Compound  Space group  System  Functional  Remark  Result  lab value
TiZrW2C4  P2/m  -  HSE06  -  V/N 10.7 Å³ per atom  -
La2CoNiC  P4/mmm  -  PBEsol  -  calculated energy band gap 0.00 eV  -
Zr6PdGa  Pm-3  -  MACE-MPA-0 (machine-learned potential)  -  E_f -0.33 eV atom⁻¹  -
Ti2TaMoCu2  P4mm  -  PBEsol  -  V/N 14.6 Å³ per atom  -
FePd7  Fm-3m  -  LDA  -  net magnetic moment μ 0.62 Bohr magnetons per atom  -
NbVReMoB4  Amm2  -  r2SCAN  -  calculated energy band gap 0.00 eV  -
Pt4CoAl5  P4/mmm  +4.5% shear strain between [001] and [100]  HSE06  -  net magnetic moment μ 0.12 Bohr magnetons per atom  -
KNbO3  P4mm  +1% isotropic strain within the (110) plane  HSE06  -  calculated energy band gap 2.94 eV  -
Ru4NiAl5  C2/m  -  r2SCAN  -  E_f -0.76 eV atom⁻¹  -
Ba4Sr3MgSi4  Pm  -  r2SCAN  -  E_f -0.44 eV atom⁻¹  -
ZnPb2Sn2Te5  R3m  -  vdW-DF-C09  -  density of states within about 0.2 eV of the Fermi energy 0.085 states/eV per atom  -
cubic perovskite BaRuO3  Pm-3m  -  vdW-DF-C09  -  net magnetic moment μ 0.29 Bohr magnetons per atom  saturation moment per atom = 0.16 μB (3C cubic perovskite)
stillwellite-type BaBPO5  -  -  r2SCAN  -  V/N 12.8 Å³ per atom  volume = 12.77 Å³/atom (diffraction)
Ga2Al2NP3  Cm  -  PET-OMat-S (machine-learned potential)  without LO-TO splitting  maximum zone-center phonon frequency (no LO-TO splitting) 552 cm^-1  -
Y3TiO  Pm-3m  constrained to the Y3ZrO lattice  r2SCAN+SOC  -  net magnetic moment μ 0.61 Bohr magnetons per atom  -
W2MoS4Te2  Cm  -  mTASK  doubtful  average electron effective mass 0.71 m_0  -
GaBi  I4/m  -  r2SCAN  -  density of states within about 0.2 eV of the Fermi energy 0.469 states/eV per atom  -
LaZrAs2  R-3m  -  PBEsol  -  V/N 23.5 Å³ per atom  -
Al2CF2  R-3m  -  SevenNet-l3i5+D3(BJ) (machine-learned potential)  doubtful: it relaxed to a cell whose proportions differ from the given one's by over 8%; without LO-TO splitting  maximum zone-center phonon frequency (no LO-TO splitting) 749 cm^-1  -
theta-Al2O3  C2/m  +3.6% uniaxial strain along [100]  PBEsol  -  calculated minimum direct band gap 4.635 eV  unstrained Al2O3 (R-3c): band gap = 9.0 eV
CO2  P4_2/mnm  -  r2SCAN+D3(BJ)  doubtful: two programs disagree under rVV10  V/N 14.0 Å³ per atom  CO2 (Pa-3): volume = 14.82 Å³/atom (150 K, diffraction)
Li3WO3H3  R3  -  LDA+U  doubtful  reciprocal of the direction-averaged inverse hole effective mass 3.281 m_0  -
Mn4Rh4CoIr3Si4  P-43m  -  LDA  doubtful: it includes the strain energy of another functional's geometry  E_f -0.37 eV atom⁻¹  -
Sn4S4Se3Te  P3m1  -  r2SCAN+rVV10  -  density of states within about 0.4 eV of the Fermi energy 0.159 states/eV per atom  -